Computed values

Crystal & Symmetry & Method & Remark & Result & measured \\
\hline
Ag$_2$PdF$_3$Br & Amm2 & PBEsol & - & crystal density 6.287 g/cm3; average nearest-neighbor distance ⟨d$_{NN}$⟩ 2.181 Å; lattice constant a 3.555 Å; length of lattice vector b 7.032 Å; lattice constant c 9.699 Å; mean distance between the silver site and the 6 closest atoms 2.597 Å & - \\
Ti$_3$Ni$_2$Ga & P4/mmm & r²SCAN & - & crystal density 6.483 g/cm3; average nearest-neighbor distance ⟨d$_{NN}$⟩ 2.608 Å; lattice constant a 2.883 Å; lattice constant c 10.19 Å; mean first-shell distance ⟨R⟩ for the Ti site 2.778 Å & - \\
Ta3Zr3CN2 & P3m1 & r²SCAN & - & crystal density 10.61 g/cm3; average nearest-neighbor distance ⟨d$_{NN}$⟩ 2.224 Å; lattice constant a 3.181 Å; lattice constant c 15.30 Å; mean distance between the zirconium site and the 3 closest atoms 2.286 Å & - \\
V$_7$Pt & Im$\bar{3}$m & r²SCAN & - & crystal density 8.582 g/cm3; average nearest-neighbor distance ⟨d$_{NN}$⟩ 2.588 Å; lattice constant a 5.977 Å; mean distance between the platinum site and the 8 closest atoms 2.588 Å & - \\
Ca$_2$FeO$_2$F$_2$ & I4/mmm & r²SCAN & - & crystal density 3.826 g/cm3; average nearest-neighbor distance ⟨d$_{NN}$⟩ 2.178 Å; lattice constant a 3.884 Å; lattice constant c 11.85 Å; mean distance between the calcium site and the 8 closest atoms 2.446 Å & - \\
PdPtAl$_4$ & P4/mmm & r²SCAN & - & crystal density 6.626 g/cm3; average nearest-neighbor distance ⟨d$_{NN}$⟩ 2.552 Å; average distance between Pd and its 8 nearest neighbours 2.557 Å; average distance between Pt and its 8 nearest neighbours 2.551 Å & - \\
TaNb$_2$ & Fd$\bar{3}$m & r²SCAN & doubtful & crystal density 10.97 g/cm3 & - \\
Mn$_2$Co & P$\bar{3}$m1 & PBEsol & doubtful & crystal density 8.396 g/cm3; average nearest-neighbor distance ⟨d$_{NN}$⟩ 2.432 Å; lattice constant a 3.978 Å; lattice constant c 4.873 Å; mean distance between the manganese site and the 8 closest atoms 2.437 Å & - \\
CsPbBiF$_6$ & P312 & r²SCAN & - & crystal density 5.005 g/cm3; average nearest-neighbor distance ⟨d$_{NN}$⟩ 2.385 Å; lattice constant a 6.530 Å; lattice constant c 5.958 Å; mean distance between the fluorine site and the 2 closest atoms 2.373 Å & - \\
Rb2Sc2F4BrCl3 & I4mm & r²SCAN & - & crystal density 3.046 g/cm3; average nearest-neighbor distance ⟨d$_{NN}$⟩ 2.412 Å; lattice constant a 5.731 Å; lattice constant c 17.36 Å; average distance from Cl to the nearest atom 2.497 Å; average distance from Br to the nearest atom 2.644 Å & - \\
HfCu$_2$Al & P6$_3$/mmc & r²SCAN & - & crystal density 9.233 g/cm3; average nearest-neighbor distance ⟨d$_{NN}$⟩ 2.556 Å; lattice constant a 4.178 Å; lattice constant c 7.915 Å; mean distance between the hafnium site and the 8 closest atoms 2.717 Å & - \\
SnMoS$_4$ & R3m & r²SCAN+D3(BJ) & - & crystal density 4.714 g/cm3; average nearest-neighbor distance ⟨d$_{NN}$⟩ 2.496 Å; lattice constant a 3.376 Å; lattice constant c 36.72 Å; mean distance between the tin site and the 6 closest atoms 2.537 Å & - \\
KNS$_3$ & R3m & r²SCAN & - & crystal density 2.051 g/cm3; average nearest-neighbor distance ⟨d$_{NN}$⟩ 1.995 Å; lattice constant a 6.608 Å; lattice constant c 9.590 Å; mean distance between the potassium site and the 16 closest atoms 3.561 Å & - \\
MoNiAl & Imma & r²SCAN & - & crystal density 7.756 g/cm3; average nearest-neighbor distance ⟨d$_{NN}$⟩ 2.511 Å; lattice constant a 4.752 Å; length of lattice vector b 4.914 Å; lattice constant c 6.662 Å; mean distance between the aluminum site and the 6 closest atoms 2.410 Å & - \\
BaPt3P & P4mm & PBEsol & - & crystal density 13.28 g/cm3; average nearest-neighbor distance ⟨d$_{NN}$⟩ 2.489 Å; lattice constant a 4.177 Å; lattice constant c 5.400 Å; mean distance between the barium site and the 16 closest atoms 3.304 Å & - \\
Ta$_2$Au$_2$In & I4/mmm & r²SCAN & - & crystal density 15.42 g/cm3; average nearest-neighbor distance ⟨d$_{NN}$⟩ 2.869 Å; lattice constant a 3.432 Å; lattice constant c 15.93 Å; mean distance between the gold site and the 13 closest atoms 3.087 Å & - \\
VTa$_4$MoC$_6$ & P$\bar{3}$m1 & r²SCAN & - & crystal density 12.25 g/cm3; average nearest-neighbor distance ⟨d$_{NN}$⟩ 2.190 Å; lattice constant a 3.118 Å; lattice constant c 15.18 Å; mean distance between the molybdenum site and the 6 closest atoms 2.204 Å & - \\
Ge$_3$SSe$_5$ & P3m1 & rVV10 & - & crystal density 5.117 g/cm3; average nearest-neighbor distance ⟨d$_{NN}$⟩ 2.598 Å; lattice constant a 3.651 Å; lattice constant c 18.12 Å; mean distance between the germanium site and the 6 closest atoms 2.603 Å & - \\
GdSeF & P4/nmm & PBEsol & - & crystal density 7.960 g/cm3; average nearest-neighbor distance ⟨d$_{NN}$⟩ 2.622 Å; lattice constant a 3.885 Å; lattice constant c 7.054 Å; mean distance between the selenium site and the 13 closest atoms 3.157 Å & a = 3.93 Å (powder XRD) \\
Bi$_3$S$_3$Te$_2$ & I4/mmm & rVV10 & - & crystal density 7.173 g/cm3; average nearest-neighbor distance ⟨d$_{NN}$⟩ 2.799 Å; lattice constant a 4.354 Å; lattice constant c 47.78 Å; mean distance between the tellurium site and the 4 closest atoms 3.079 Å & - \\
ZrWSe$_2$Te$_2$ & P3m1 & r²SCAN+rVV10 & - & crystal density 7.541 g/cm3; average nearest-neighbor distance ⟨d$_{NN}$⟩ 2.681 Å; lattice constant a 3.664 Å; lattice constant c 13.03 Å; mean distance between the tungsten site and the 6 closest atoms 2.667 Å & - \\
GaSb$_4$P$_2$As$_3$ & I$\bar{4}$m2 & r²SCAN & - & crystal density 5.023 g/cm3; average nearest-neighbor distance ⟨d$_{NN}$⟩ 2.609 Å; lattice constant a 3.923 Å; lattice constant c 36.24 Å; mean distance between the antimony site and the 4 closest atoms 2.753 Å & - \\
BaPdZn$_2$ & R$\bar{3}$m & r²SCAN & - & crystal density 6.447 g/cm3; average nearest-neighbor distance ⟨d$_{NN}$⟩ 2.767 Å; lattice constant a 4.420 Å; lattice constant c 17.11 Å; mean distance between the palladium site and the 6 closest atoms 2.590 Å & - \\
Ga3BNAs3 & Pmm2 & r²SCAN & - & crystal density 5.542 g/cm3; average nearest-neighbor distance ⟨d$_{NN}$⟩ 2.172 Å; lattice constant a 3.633 Å; length of lattice vector b 3.641 Å; lattice constant c 10.39 Å; mean distance between the boron site and the 4 closest atoms 2.150 Å & - \\
Rh3IrAl4 & P4/mmm & r²SCAN & - & crystal density 9.538 g/cm3; average nearest-neighbor distance ⟨d$_{NN}$⟩ 2.579 Å; lattice constant a 2.980 Å; lattice constant c 11.93 Å; mean distance between the iridium site and the 8 closest atoms 2.594 Å & - \\
CoFI & P2$_1$/m & r²SCAN+rVV10 & - & crystal density 5.300 g/cm3; average nearest-neighbor distance ⟨d$_{NN}$⟩ 2.214 Å; lattice constant a 5.652 Å; length of lattice vector b 3.722 Å; lattice constant c 6.430 Å; angle between the a and c axes of the conventional cell 108.4 degrees & - \\
CaPt2GaSi & I4mm & r²SCAN & - & crystal density 9.783 g/cm3; average nearest-neighbor distance ⟨d$_{NN}$⟩ 2.581 Å; lattice constant a 4.175 Å; lattice constant c 10.29 Å; mean distance between the platinum site and the 4 closest atoms 2.478 Å & - \\
RbCuO & I4/mmm & r²SCAN & - & crystal density 4.192 g/cm3; average nearest-neighbor distance ⟨d$_{NN}$⟩ 2.162 Å; lattice constant a 9.477 Å; lattice constant c 5.822 Å; mean distance between the rubidium site and the 4 closest atoms 2.889 Å & a = 9.541, c = 5.812 Å (diffraction) \\
NaBiSe2 & R-3m & PBEsol & - & crystal density 6.136 g/cm3; average nearest-neighbor distance ⟨d$_{NN}$⟩ 2.957 Å; lattice constant a 4.167 Å; lattice constant c 21.05 Å; mean distance between the bismuth site and the 6 closest atoms 2.936 Å & NaBiSe2 (NaCl type, disordered cations, Fm-3m): density = 6.4 g/cm³ (powder, pycnometer) \\
ordered Ta$_{0.5}$Nb$_{0.5}$Zn & P4/mmm & r²SCAN & - & crystal density 10.63 g/cm3; average nearest-neighbor distance ⟨d$_{NN}$⟩ 2.811 Å; lattice constant a 4.000 Å; lattice constant c 3.950 Å; mean distance between the zinc site and the 12 closest atoms 2.817 Å & - \\
Sr$_2$AuGe & Amm2 & r²SCAN & - & crystal density 6.223 g/cm3; average nearest-neighbor distance ⟨d$_{NN}$⟩ 2.924 Å; lattice constant a 4.611 Å; length of lattice vector b 4.735 Å; lattice constant c 10.87 Å; mean distance between the gold site and the 2 closest atoms 2.631 Å & - \\
ordered Hg$_{0.2}$Cd$_{0.8}$S$_{0.2}$Se$_{0.8}$ & Imm2 & r²SCAN & - & crystal density 5.865 g/cm3; average nearest-neighbor distance ⟨d$_{NN}$⟩ 2.627 Å; lattice constant a 4.313 Å; length of lattice vector b 4.315 Å; lattice constant c 30.37 Å; mean distance between the mercury site and the 4 closest atoms 2.628 Å & - \\